stannite-type CFTSe / AM05 (remark: doubtful: it includes the strain energy of another functional's geometry) / formation energy from the elements: -0.20 eV atom⁻¹ [experiment: formation enthalpy = -254 kJ/mol (298.15 K, calorimetry of direct synthesis from the elements)]
tetragonal ZnCdMg2O4 in No. 99, +0.8% strain applied along the [110] axis / r²SCAN+D4 / theoretical lowest direct band-gap energy E_dir: 2.771 eV
monoclinic SnNbS4 in No. 10, -1.5% strain applied along the [010] axis / PBE+D3(BJ) / V/N: 20.8 Å3/atom
cubic erbium in No. 225, -0.8% strain applied along the [001] axis / PBEsol / magnetization M: 2.19 μB/atom [experiment: unstrained Er (hcp, P63/mmc): saturation moment per atom = 8.8 μB (in strong magnetic field)]
monoclinic V2TiHfO8 in No. 3 / PBE / electronic density of states near the Fermi level (within about 0.4 eV): 0.387 states/eV per atom / spin polarization around the Fermi energy: 97.41 % / max. atomic spin moment m_s: 1.076 μ_B
monoclinic Ti2WNbO8 in No. 10, biaxially strained by -1% in the (010) plane / PBE / electronic density of states near the Fermi level (within about 0.4 eV): 0.541 states/eV per atom / E_strained − E_unstrained: 3.065 meV/atom / average in-plane stress (tensile positive): -3.701 GPa
rhombohedral ZrAl2BaO6 in No. 155 / PBE / hole effective mass (harmonic mean over directions): 1.064 m_0
tetragonal HgK2O2 in No. 139, under uniaxial strain of +1% in the [110] direction, other dimensions fixed / PBEsol / static dielectric constant: 6.7